LDA run on monoclinic Ta2NbVO10 (Pm) (remark: doubtful: it includes the strain energy of another functional's geometry) finished: formation enthalpy = -2.9 eV per atom
GGA-PBE run on Ti2Si2N4SO (Cm) finished: crystal density = 3.158 g/cc, avg. NN distance r_NN = 1.797 angstrom, a-axis length = 5.336 angstrom, cell length b = 9.855 angstrom, unit-cell edge length c = 5.192 angstrom, conventional unit cell angle β = 99.57 °
PW91 run on 3C-SiC, substitutional indium impurity at the silicon site, substituted fraction x = 1/16 (remark: doubtful) finished: net spin magnetisation per cell = 0.314 Bohr magnetons, highest spin magnetic moment among all atomic sites = 0.031 Bohr magnetons
GGA-PBEsol run on rock-salt InN (Fm-3m), (001) surface, 7.0 Å film finished: surface formation energy = 0.9 J/m^2
PET-OMAD-S (machine-learned potential) run on trigonal TaMoN2 (P3m1) finished: frequency of the lowest Γ-point optical mode (negative values denote imaginary frequencies) = 98.21 cm⁻¹
r2SCAN+D3(BJ) run on zinc-blende CdSe finished: V/N = 28 Å3/atom [measured: CdSe (P63mc): volume = 28.05 Å³/atom (diffraction)]
GGA-PBE run on rhombohedral CdSnSb2 (R3m), (11-20)-oriented surface, 9.4 Å thick finished: avg. NN distance r_NN = 2.817 angstrom, extent of the slab's atomic coordinates along the surface normal = 8.141 angstrom, minimum interatomic distance = 2.762 angstrom
revPBE run on GaAlO3, (100) thin film, film thickness ~12 Å, plane indexed on the ordered lattice, Sc replacing the outermost Al atoms finished: calculated direct gap E_g,dir = 3.446 eV
GGA-PBE run on Ga3BP4 (R3m) finished: G_H = 57.67 GPa, Young's modulus (Voigt–Reuss–Hill average) = 141.8 GPa, elastic stiffness constant C11 = 161.3 GPa, elastic stiffness constant C12 = 49.77 GPa
GGA-PBEsol run on tetragonal NbP (I41md), (110)-oriented surface, 3.5 Å thick finished: surface formation energy = 2.4 J/m^2
GGA-PBE run on Ni2Ag3, (100) thin film, ~8 Å thick, outermost Ag replaced by Cu finished: workfunction = 4.6 eV
PBE0@PBE run on rock-salt PbSe (Fm-3m), (001)-oriented surface, 15.5 Å thick finished: E_vac − E_CBM = 3.4 eV [measured: PbSe (Fm-3m): electron affinity = 4.2 eV]